AlGaAs2 (Cm, monoclinic) / GFN1-xTB (tight binding) / V/N 22.8 Å3/atom
WNbGeSi3 (Pm, monoclinic), neutral V_W (next to 4 Ge and 6 Si), 24-atom host supercell, chemical potentials taken from the elemental phases / PET-OMat-S (machine-learned potential) / formation energy E_f 3.62 eV
BiNbLi2O6 (11-20) (R-3, rhombohedral), t_film = 7.8 Å / PBEsol / average nearest-neighbor distance 1.938 Å / height difference between the highest and lowest nuclei in the film 7.126 Å / shortest nearest-neighbor distance 1.769 Å
HfNF (100) (Pmn21, orthorhombic), t_film = 8.3 Å / PBE / ionization potential 4.32 eV
SnGe (P3m1, trigonal), Bi_Ge (next to 4 Ge), 1 of 12 replaced / optB88-vdW / substitution energy 0.27 eV
rock-salt PbSe (Fm-3m) / rSCAN / maximum zone-centre phonon frequency ω_max of the modelled cell 83.54 1/cm
ZrTiSi2 (Pmc21), (010) surface, 5.1 Å film / PBE (remark: doubtful: it includes the strain energy of another functional's geometry) / surface energy σ 2.22 J m⁻²
Ag2BrI (P4mm, tetragonal) / PBE+D3(BJ) / ρ 6.327 g/cm^3 / average nearest-neighbor distance 2.800 Å / avg. distance from Br to its 4 NNs 2.780 Å
ZnCdTe2 (P3m1, trigonal) / HSE06 / calculated band gap 1.50 eV
BN (P-6m2, hexagonal), neutral V_N (site 2 of 2), 48-site supercell / LDA (remark: doubtful: the moment doesn't fit the electron count, so bands are partly filled on this k-mesh) / calculated largest gap near EF 2.677 eV / calculated HOMO-LUMO energy gap ΔEHL 0.000 eV [experiment: undoped BN (P-6m2): optical gap = 6.04 eV (deep-UV cryogenic micro-photoluminescence of the exciton)]
Ge2SbGaTe5 (P3m1, trigonal), neutral V_Te (next to 6 Ge), 36-site supercell / rev-vdW-DF2 / DOS near EF (about ±0.4 eV) 0.339 states/eV per atom
Lu2Si4TaNbO16 (P-4m2), neutral O vacancy (site 2 of 4), 24-atom cell, from the pure elements / PBE / formation energy E_f 5.22 eV
BiSn2Cu3 (P-3m1, trigonal), Pb_Bi, 1 of 6 replaced / LAK / DOS near EF (about ±0.4 eV) 0.375 states/eV per atom
FePtNi2 (Pmmm), (110) surface, 6.3 Å film / LDA / work function φ 5.52 eV
B2 CoFe (Pm-3m), (110) surface, 6.0 Å film / PBE / net spin moment 2.29 μ_B/atom
InS (P-6m2, hexagonal), nanosheet, 1 layer thick / r2SCAN+D3(BJ) / calculated minimum direct energy gap 2.446 eV [experiment: bulk InS (orthorhombic, Pnnm): smallest direct gap = 2.58 eV (single crystal, 10 K, optical absorption)]
InScLa2O6 (010) (P21/c, monoclinic), t_film = 11.7 Å / r2SCAN+rVV10 / calculated band gap 3.30 eV
Pt2GeSi (010) (P21/m, monoclinic), t_film = 7.4 Å / PBEsol / work function φ 4.70 eV
TiSi2C3 (P63mc, hexagonal) / r²SCAN / unit-cell edge length a 3.146 Å / unit cell dimension c 15.73 Å
Sc5Al2InN8 (Cmm2) / PBEsol / hole eff. mass (directional harmonic avg.) 0.493 m₀ / ΔH_mix relative to Sc5Al3N8 (Cmm2) and Sc5In3N8 (Cmm2) 32.19 meV/atom
AlGa2InO6 (Cm, monoclinic), Zn_Ga (4-fold site), 1 of 8 replaced / r²SCAN (remark: doubtful: it includes the strain energy of another functional's geometry) / substitution energy 3.08 eV
TiSi (10-10) (P63/mmc, hexagonal), t_film = 11.8 Å / WC / work function φ 4.32 eV
3R-MoSe2 (R3m), sheet, 3 layers / PBE+D3(BJ) (remark: doubtful) / ionization potential 4.85 eV
Ga2TeSe (P63mc, hexagonal), nanosheet, number of layers: 3 / r2SCAN+D3(BJ) (remark: doubtful) / ionization potential 4.66 eV